{"formula": "Mn1 Np1 O6 Rb1", "sg": "P312", "xc": "r2SCAN+SOC", "total spin magnetisation (μ₀M_spin) [T]": 0.23}
{"formula": "Fe1 Hf1 Mn1 Ti1", "sg": "F-43m", "xc": "r2SCAN+SOC", "total spin magnetisation (μ₀M_spin) [T]": 0.52}
{"formula": "gersdorffite-P213 (NiAsS)", "xc": "r2SCAN+SOC", "total spin magnetisation (μ₀M_spin) [T]": 0.09}
{"formula": "Zr4CoRu3", "sg": "P4/mmm", "xc": "r2SCAN+SOC", "total spin magnetisation (μ₀M_spin) [T]": 0.11}
{"formula": "C1 Co3 Ta3", "sg": "Fd-3m", "xc": "r2SCAN+SOC", "total spin magnetisation (μ₀M_spin) [T]": 0.55}
{"formula": "Fe4 Nb1 W1", "sg": "F-43m", "xc": "r2SCAN+SOC", "total spin magnetisation (μ₀M_spin) [T]": 1.42}
{"formula": "Y4FeGa12", "sg": "Im-3m", "xc": "r2SCAN+SOC", "total spin magnetisation (μ₀M_spin) [T]": 0.08}
{"formula": "Cr1 Gd1 O4", "sg": "I4₁22", "xc": "r2SCAN+SOC", "total spin magnetisation (μ₀M_spin) [T]": 1.14, "lab value": "Cr1 Gd1 O4 (I41/amd): saturation moment per atom = 1.312 μB (powder, 4 K, SQUID magnetometry at 9 T)"}